Simulation summary

Calculations on tetragonal GaRh4Mg2Si (P4/mmm) with DFT (r2SCAN) yield a 450 nm reflectance of 50 %, a 550 nm reflectance of 49 %, a 633 nm reflectance of 52 % and a 650 nm reflectance of 52 %.

With DFT (r2SCAN), we obtain for orthorhombic Ga4Fe3Hf2 (Fmmm) a Ga 4p electron count per atom (filled states) of 2.3 and a centre of gravity of the occupied Ga 4p states with respect to the Fermi energy of -3.70 eV.

With DFT (r2SCAN), we obtain for monoclinic Zn2CdS3 (Cc) a m_e* at 2° from the (100) plane normal of 0.19 m_e, an electron effective mass along the b axis of 0.19 m_e and an electron effective mass along a direction 2° from [001] of 0.19 m_e.

With DFT (r2SCAN), we obtain for ferroelectric sodium nitrite a B/G ratio of 2.34, a longitudinal sound velocity of 4.65 km s⁻¹, a S-wave velocity V_S of 2.42 km s⁻¹, a mean sound speed of 2.71 km s⁻¹, a θ_Debye of 344 K and a minimum lattice thermal conductivity κ_min of 0.96 W/(m·K). Measurements on it find a Debye temperature of 302 K (single crystal, calorimetric, specific heat below about 4 K).

Calculations on orthorhombic Al12FeV (Amm2) with DFT (r2SCAN) yield a ρ × λ (worst axis) of 38.6 ×10⁻¹⁶ Ω m².

With DFT (r2SCAN), we obtain for Sr2Rh4Sn3 (Cmce) a density of states at the Fermi level with spin-orbit coupling of 0.42 per eV per atom.

Calculations on orthorhombic Pt3Rh2Fe3 (Immm) with DFT (r2SCAN) yield an average Bader charge of Fe of 0.83 e, an average Bader charge of Rh of -0.18 e and an average Bader charge of Pt of -0.71 e.

Calculations on tetragonal PtLi4 (I4/m) with DFT (r2SCAN) yield a Pt 5d electron count per atom (filled states) of 9.5 and a centre of gravity of the occupied Pt 5d states with respect to the Fermi energy of -2.65 eV.

Calculations on monoclinic RhPt2S6 (C2/m) with r2SCAN+rVV10 yield a Pt 5d electron count per atom (filled states) of 8.2, a centre of gravity of the occupied Pt 5d states with respect to the Fermi energy of -4.10 eV, a Rh 4d electron count per atom (filled states) of 7.7, a centre of gravity of the occupied Rh 4d states with respect to the Fermi energy of -2.54 eV, a S 3p electron count per atom (filled states) of 4.3 and a centre of gravity of the occupied S 3p states with respect to the Fermi energy of -3.34 eV.

Calculations on orthorhombic CdK2CsCl5 (Immm) with r2SCAN+rVV10 yield a Bader volume averaged over Cs sites of 39.2 Å^3, a Bader volume averaged over K sites of 21.4 Å^3, a Bader volume averaged over Cd sites of 15.2 Å^3 and a Bader volume averaged over Cl sites of 33.8 Å^3.

With r2SCAN+rVV10, we obtain for triclinic C11H4Cl2F3N5O3S4 (P-1) a shortest C–H distance of 1.08 Å, a shortest C–N distance of 1.31 Å, a shortest C–F distance of 1.34 Å, a shortest C–C distance of 1.38 Å, a shortest O–S distance of 1.45 Å and a shortest N–S distance of 1.60 Å.

Calculations on orthorhombic AlWSi (Fdd2) with DFT (r2SCAN) (remark: metallic, and in good metals electrons carry most of the heat) yield a B/G ratio of 1.70, a longitudinal sound velocity of 6.27 km s⁻¹, a S-wave velocity V_S of 3.60 km s⁻¹, a mean sound speed of 4.00 km s⁻¹, a θ_Debye of 492 K and a minimum lattice thermal conductivity κ_min of 1.3 W/(m·K).

With DFT (r2SCAN), we obtain for monoclinic RhPdF6 (P21/c) a ΔE_hull of 25 meV per atom, a cohesive energy per atom of 3.47 eV/atom and a theoretical density of 5.35 g/cm^3.

With DFT (r2SCAN), we obtain for Bi2P4O13 (C2/c) a c-axis hole mass m_h,c of 2.4 m_e, a hole eff. mass (b direction) of 3.0 m_e and a hole effective mass along a* of 15 m_e.

With r2SCAN+U, we obtain for monoclinic FeMg2O3 (Cm) a magnetic moment of 0.0 μB per atom.

Calculations on orthorhombic SnZn5Zr6 (Immm) with DFT (r2SCAN) yield a formation energy from the elements of -0.3 eV/atom.

Calculations on orthorhombic Ni4HfSc2Ge4 (Immm) with DFT (r2SCAN) yield a formation energy from the elements of -0.7 eV/atom.

Calculations on SrYb2(PO4)2·2H2O (C2/m) with DFT (r2SCAN) yield a N_4d(E_F) of Sr in states/(eV·Sr atom) of 0.004, a N_5d(E_F) of Yb in states/(eV·Yb atom) of 0.006, a N_4f(E_F) of Yb in states/(eV·Yb atom) of 1.58, a N_1s(E_F) of H in states/(eV·H atom) of 0.001, a N_3p(E_F) of P in states/(eV·P atom) of 0.001 and a N_2p(E_F) of O in states/(eV·O atom) of 0.002.

Calculations on Na2US3 (C2/m) with DFT (r2SCAN) yield an elastic stiffness constant C11 of 84.2 GPa, an elastic stiffness constant C12 of 28.7 GPa, an elastic stiffness constant C13 of 21.4 GPa, an elastic stiffness constant C22 of 85.2 GPa, an elastic stiffness constant C23 of 21.5 GPa and an elastic stiffness constant C33 of 61.0 GPa.

With DFT (r2SCAN), we obtain for tetragonal Pd5LaP (P4/mmm) a density of states at the Fermi level of 0.38 per eV per atom.

Calculations on monoclinic K3MoO7P (C2/m) with DFT (r2SCAN) yield an effective mass of holes at 2° to the a-axis of 11 m_e.

Calculations on trigonal discandium carbide (P-31m) with DFT (r2SCAN) yield a main component V_zz of the EFG tensor at Sc of -6.01 ×10²¹ V/m², a Sc-site field-gradient asymmetry parameter of 0.94, a Sc quadrupolar coupling magnitude of 32.0 MHz and a position of the highest-frequency peak in the scandium NQR spectrum of 6.21 MHz.

With DFT (r2SCAN), we obtain for orthorhombic Mo8W3Nb (Cmmm) a CIELAB lightness L* of 81, a colour parameter a* of 2, a CIELAB b* of -1 and a chroma C* of 2.

Calculations on monoclinic AuCa3Ge3 (C2/m) with DFT (r2SCAN) yield a B_0 of 56 GPa.